Compound, Symmetry, System, experimental value, Method, Remark, Maximum zone-center phonon frequency (no LO-TO splitting) [1/cm]
Ba₂SiNbS₆, "P3̄m1, trigonal", -, -, MACE-MPA-0 (machine-learned potential), without LO-TO splitting, 354
LuAl3O6, R3, -, -, GGA-PBEsol, without LO-TO splitting, 731
ZrSnS4, P2/m, -, -, PBE+D3(BJ), without LO-TO splitting, 328
Mg₆CdS₇, "R3̄m, rhombohedral", -, -, MACE-MPA-0 (machine-learned potential), without LO-TO splitting, 388
erbium niobate, "I4̄m2, tetragonal", -, -, SevenNet-0 (machine-learned potential), without LO-TO splitting, 677
zinc-blende ZnO, -, -, "ZnO (P63mc): highest zone-centre phonon 551.7 cm⁻¹ (single crystal, 10 K, inelastic neutron scattering)", GGA-PBE, without LO-TO splitting, 365
cobalt metaphosphate, "P4₂/mnm, tetragonal", -, -, MACE-MPA-0 (machine-learned potential), without LO-TO splitting, 852
Ta4CN, P31m, -, -, PET-MAD-S 1.6 (machine-learned potential), without LO-TO splitting, 688
AuZn₃, "Pm3̄m, cubic", -, -, r²SCAN, without LO-TO splitting, 178
Na₂MgCd, "P6₃/mmc, hexagonal", -, -, PET-MAD-S 1.6 (machine-learned potential), without LO-TO splitting, 197
HfVH₃, "Cmcm, orthorhombic", -, -, MACE-MPA-0 (machine-learned potential), without LO-TO splitting, 1589
SnSi₃O₈, "P3m1, trigonal", -, -, rigid-ion Morse (force field), without LO-TO splitting, 1134
Li₂NbSe₂, "P4̄m2, tetragonal", -, -, GGA-PBEsol, without LO-TO splitting, 415
Pd₃Ag₃Sn₂, "Pmm2, orthorhombic", -, -, GGA-PBEsol, without LO-TO splitting, 188
AgMo₃, "Pm3̄m, cubic", -, -, LDA, without LO-TO splitting, 240
Ba2SnPbO6, Fm-3m, +2% biaxial strain in the (001) plane, -, r²SCAN, without LO-TO splitting, 690
RuIrCuAl, "P4mm, tetragonal", -, -, GGA-PBEsol, without LO-TO splitting, 337
ScPb₂BiS₆, "Fm3̄m, cubic", -, -, PET-MAD-S 1.6 (machine-learned potential), without LO-TO splitting, 358
CaCl2-type calcium bromide, "Pnnm, orthorhombic", uniaxial [010] strain of +0.5%, -, GGA-PBEsol, without LO-TO splitting, 211
Na2H2OTe, Pm, -, -, SevenNet-0 (machine-learned potential), without LO-TO splitting, 3745
Mg₃ZnO₄, "Pm3̄m, cubic", sheared by +1.2% between the [001] and [110] axes, -, rigid-ion Morse (force field), without LO-TO splitting, 655
Bi3AlO6, R3, -, -, GGA-PBEsol, without LO-TO splitting, 591
MgPb₄Se₂Te₃, "I4̄m2, tetragonal", -, -, PET-MAD-S 1.6 (machine-learned potential), without LO-TO splitting, 254
Co3Ru2Si10, I4/mmm, -, -, PET-OMat-S (machine-learned potential), without LO-TO splitting, 366
titanium diselenide, "P4₂/nmc, tetragonal", at 8 GPa, -, GFN1-xTB (tight binding), doubtful; without LO-TO splitting, 215
AgAl₃, "Pm3̄m, cubic", -, -, PET-MAD-S 1.6 (machine-learned potential), without LO-TO splitting, 311
SiGe, "Pmma, orthorhombic", +2.4% biaxial strain parallel to (100), "Si0.5Ge0.5 (diamond-type random alloy, Fd-3m): highest zone-centre phonon 490 cm⁻¹ (film, 300 K, Raman scattering)", GGA-PBEsol, without LO-TO splitting, 466
rock-salt zirconium monocarbide, -, -, "zone-centre TO phonon 13 THz, or 434 cm⁻¹ (zone-centre optical mode, TO and LO not distinguished)", PET-OMAD-S (machine-learned potential), without LO-TO splitting, 399
Y₂Ga₃N₅, "I4/mmm, tetragonal", -, -, MACE-MPA-0 (machine-learned potential), without LO-TO splitting, 787
Cd2AsI, P3m1, -, -, PBE+D3(BJ), without LO-TO splitting, 207
zirconium titanate, "I4̄m2, tetragonal", -, "ZrTiO4 (alloy, Pbcn): highest zone-centre phonon 799 cm⁻¹ (Raman spectroscopy)", LDA, without LO-TO splitting, 682
Cs2AgAsCl6, P4/mmm, -, -, GGA-PBEsol, without LO-TO splitting, 252